DFT results

Crystal & Symmetry & System & experiment & Method & Remark & Result \\
\hline
MnGa2BiO8 & Cmmm & - & - & TM & - & net magnetic moment 0.2 μB/atom \\
ScP & P6_3/mmc & - & ScP (Fm-3m): volume 18.74 Å³/atom (diffraction) & PET-OMat-S (machine-learned potential) & - & volume 19 Å³/atom \\
SnSi2O6 & C222 & C222 order with 33% unlike pairs & - & rigid-ion Morse (force field) & - & volume 16 Å³/atom \\
SnPb5O8 & P-1 & - & - & rev-vdW-DF2 & - & volume 18 Å³/atom \\
Ta4V6PbSi & P-3m1 & - & - & PET-OMat-S (machine-learned potential) & - & elastic constant C44 71.28 GPa; Poisson's ratio (Hill average) 0.330; longitudinal speed of sound in a polycrystal 4.913 km/s; transverse speed of sound in a polycrystal 2.472 km/s; elastic Debye temperature 329.8 K \\
Mn5Au & P-62m & - & - & AM05+SOC & - & net magnetic moment 3.1 μB/atom \\
Pt5NiAu4 & P4/mmm & - & - & PBEsol+DMFT & - & largest lasting moment of a d shell in the paramagnet 0.435 μB; largest instantaneous moment of a d shell 1.056 μB; mass enhancement of the quasiparticles 1.280 \\
Al2S3 & Pna2_1 & - & Al2S3 (α, P61): band gap 4.1 eV (300 K) & DFT-HSE06 & - & calculated band gap 2.8 eV \\
Rb5AgAs2 & R-3m & - & - & DFT-r2SCAN & without LO-TO splitting & highest zone-center phonon frequency 204 cm-1 \\
Kr & P6_3/mmc & uniaxial strain ∥ [1-100]: -1% & unstrained Kr (solid, Fm-3m): electron mass 0.5 m_e (from Wannier series of methyl iodide impurity, impurity absorption spectra) & rVV10 & - & mean electron effective mass 0.42 m_e \\
Ag2Se & P-3m1 & - & - & DFT-PBEsol & - & density of states within about 0.2 eV of the Fermi level 0.277 states/eV per atom; elastic constant C11 122.6 GPa; elastic constant C12 75.45 GPa; elastic constant C13 62.65 GPa; elastic constant C33 70.09 GPa; elastic constant C44 11.12 GPa \\
AlB2-type ZrB2 & - & - & - & SCAN & - & calculated band gap 0.0 eV \\
Si5Ge4Sn & Imm2 & under an applied pressure of 2 GPa & - & DFT-HSE06 & - & volume 22 Å³/atom \\
LuMoO4 & C2/c & - & - & mTASK & - & calculated band gap 0.0 eV \\
C10H10Br6IN2P & C2/m & - & - & SevenNet-0+D3(BJ) (machine-learned potential) & doubtful: it relaxed to a cell whose proportions differ from the given one's by over 8% & formation energy -0.2 eV/atom \\
C16H10HgN4O2 & P-1 & under an applied pressure of 1.5 GPa & - & r²SCANh & - & calculated smallest direct gap 2.456 eV \\
RbNaZn3O4 & Cm & - & - & DFT (LDA) & doubtful: it includes the strain energy of another functional's geometry & formation energy -1.8 eV/atom \\
Rh2O3(II)-type Fe2O3 & Pbcn & uniaxial strain ∥ [100]: +1% & unstrained Fe2O3 (R-3c): volume 10.04 Å³/atom (diffraction) & PET-OMat-S (machine-learned potential) & - & volume 10 Å³/atom \\
Cs2KMoBrCl5 & I4mm & - & - & BLYP & - & volume 35 Å³/atom \\
PdNi2 & P-3m1 & +1.5% equibiaxial strain in (0001) & - & DFT (LDA) & - & net magnetic moment 0.5 μB/atom \\
ScAuCd & P4/mmm & - & - & DFT-r2SCAN & - & volume 20 Å³/atom \\
CeSF & P4/nmm & +1.5% equibiaxial strain in (001) & - & DFT-PBEsol & - & spin polarisation near the Fermi level 96.08 %; largest spin moment on one atom 0.880 μB; energy relative to the unstrained cell 3.829 meV/atom; mean in-plane stress, positive in tension 2.285 GPa \\
alpha-CO & P2_13 & under an applied pressure of 0.5 GPa & - & HSE06+D3 & - & volume 20 Å³/atom \\
CuAs2O6 & P-1 & uniaxial strain ∥ [010]: -1.6% & - & r²SCAN+D3(BJ) & - & volume 13 Å³/atom \\
MgZnTe2 & Pmn2_1 & uniaxial strain ∥ [100]: +2% & - & DFT-r2SCAN & - & volume 31 Å³/atom \\
La2Sc4As2S & Cm & -1.6% equibiaxial strain in (001) & - & DFT-r2SCAN & doubtful: the average over energy may be far from the value at the Fermi level itself, and can even change the other way & density of states within about 0.2 eV of the Fermi level 0.846 states/eV per atom \\
C3H20N4S10 & Fmm2 & - & - & DFT (LDA) & doubtful: it includes the strain energy of another functional's geometry & formation energy -0.4 eV/atom \\
Ta2S5 & C2/c & - & - & EV93 & - & hole mass (harmonic mean over directions) 0.508 m_e \\
Nb3CrAl2C2 & P3m1 & - & - & DFT-r2SCAN & - & formation energy -0.5 eV/atom \\
Cd2Mg3S3Se2 & Imm2 & +1.6% equibiaxial strain in (010) & - & DFT-PBEsol & - & hole mass (harmonic mean over directions) 0.474 m_e; energy relative to the unstrained cell 3.098 meV/atom; mean in-plane stress, positive in tension 1.341 GPa \\
CrPd3 & I4/mmm & -0.8% biaxial strain in the (001) plane & - & rMS-RPBEl & - & volume 15 Å³/atom \\
Ta2O5 & C2/m & - & Ta2O5 (phase not stated): band gap 4.2 eV (300 K) & DD-PBE0+SOC & - & calculated band gap 4.0 eV \\